Simulation summary

With PBEsol, we obtain for Sn3SiSe8 (Pmmm) (remark: doubtful: it includes the strain energy of another functional's geometry) a formation energy from the elements of -0.10 eV atom⁻¹.
Calculations on ordered PdGe0.5Si0.5 (C222, orthorhombic) with LDA (remark: doubtful: it includes the strain energy of another functional's geometry) yield a formation energy from the elements of -0.29 eV atom⁻¹.
With PBEsol, we obtain for Li2HfTa (Pmm2) a formation energy from the elements of 0.37 eV atom⁻¹.
Calculations on CoPt5Si2Ge (Pm, monoclinic) with r2SCAN (remark: doubtful: it includes the strain energy of another functional's geometry) yield a formation energy from the elements of -0.51 eV atom⁻¹.
Calculations on Mg2Y (Fd-3m, cubic) with MACE-MPA-0 (machine-learned potential) yield a formation energy from the elements of -0.09 eV atom⁻¹. When Mg2Y (P63/mmc) is measured, the formation enthalpy is -42.61 kJ/mol, or -0.1472 eV/atom (calorimetry).
With PBEsol, we obtain for ordered Al0.75Ga0.25As (R3m, rhombohedral) a formation energy from the elements of -0.43 eV atom⁻¹.
Calculations on BiAgCl4 (C2/m, monoclinic) with PBE+D4 yield a formation energy from the elements of -0.89 eV atom⁻¹.
With TPSS, we obtain for GeO2 (Fm-3m) (remark: doubtful: it includes the strain energy of another functional's geometry) a formation energy from the elements of -1.07 eV atom⁻¹. When GeO2 (phase not stated) is measured, the formation enthalpy is -580 kJ/mol (298 K).
With PBE, we obtain for V4Cu2O11 (C2/m, monoclinic) a formation energy from the elements of -1.95 eV atom⁻¹.
With LDA, we obtain for Sn5C3 (P-43m, cubic) a formation energy from the elements of 1.02 eV atom⁻¹.
With r2SCAN, we obtain for ordered Mg0.375Zn0.625O (Pm, monoclinic) (Pm order with 42% unlike pairs) (remark: doubtful: it includes the strain energy of another functional's geometry) a formation energy from the elements of -2.13 eV atom⁻¹.
With RPBE, we obtain for HfSi2O6 (C222, orthorhombic) a formation energy from the elements of -2.73 eV atom⁻¹.
Calculations on TiZrPb2O4S2 (I4mm, tetragonal) with PBE (remark: doubtful: it includes the strain energy of another functional's geometry) yield a formation energy from the elements of -1.93 eV atom⁻¹.
With PBEsol, we obtain for PtBaO2 (R-3m, rhombohedral) (remark: doubtful: it includes the strain energy of another functional's geometry) a formation energy from the elements of -1.34 eV atom⁻¹.
Calculations on InSc2YN4 (Cm, monoclinic) with PBEsol yield a formation energy from the elements of -1.43 eV atom⁻¹.
With LAK, we obtain for TaHfC2 (P4/mmm, tetragonal) a formation energy from the elements of -0.90 eV atom⁻¹.
Calculations on EuPr2Se4 (I-42d) with PBE+U yield a formation energy from the elements of -2.22 eV atom⁻¹.
With PBEsol, we obtain for NbRuCN (P-6m2, hexagonal) a formation energy from the elements of -0.10 eV atom⁻¹.
With PBEsol, we obtain for VPtSi (F-43m) a formation energy from the elements of -0.45 eV atom⁻¹.
Calculations on InCuAg2 (P3m1, trigonal) with PET-MAD-S 1.6 (machine-learned potential) yield a formation energy from the elements of 0.13 eV atom⁻¹.
Calculations on NbTa5N6 (P-62m, hexagonal) with r2SCAN yield a formation energy from the elements of -1.37 eV atom⁻¹.
Calculations on NbTiCSi (R3m, rhombohedral) with PET-MAD-S 1.6 (machine-learned potential) yield a formation energy from the elements of -0.70 eV atom⁻¹.
Calculations on AuAg3 (P4/mmm, tetragonal) with PBE (remark: doubtful: it includes the strain energy of another functional's geometry) yield a formation energy from the elements of -0.01 eV atom⁻¹.
With LDA, we obtain for Pd4CaBaSb4 (I4/mmm, tetragonal) (remark: doubtful: it includes the strain energy of another functional's geometry) a formation energy from the elements of -0.61 eV atom⁻¹.
With PBE, we obtain for RhFe2TbGe2 (Cmmm, orthorhombic) a formation energy from the elements of -0.48 eV atom⁻¹.
Calculations on NiPt2Fe (P4/mmm, tetragonal) with PBEsol yield a formation energy from the elements of -0.19 eV atom⁻¹.
With PBE, we obtain for LuScSi2O7 (C2) (remark: doubtful: it includes the strain energy of another functional's geometry) a formation energy from the elements of -3.20 eV atom⁻¹.
Calculations on Sn4Ni6C (P6_3/mmc, hexagonal) with PBE yield a formation energy from the elements of -0.13 eV atom⁻¹.
Calculations on TiZr2S3Se3 (P3m1) with SevenNet-0 (machine-learned potential) (remark: doubtful: it includes the strain energy of another functional's geometry) yield a formation energy from the elements of -1.32 eV atom⁻¹.
Calculations on NbHfSi2O8 (I-4, tetragonal) with PBEsol yield a formation energy from the elements of -2.93 eV atom⁻¹.
With PET-MAD-S 1.6 (machine-learned potential), we obtain for NbScCa4Se8 (C2/m, monoclinic) a formation energy from the elements of -1.66 eV atom⁻¹.
Calculations on LiBiCr4O8 (I-4m2) with PBEsol yield a formation energy from the elements of -1.86 eV atom⁻¹.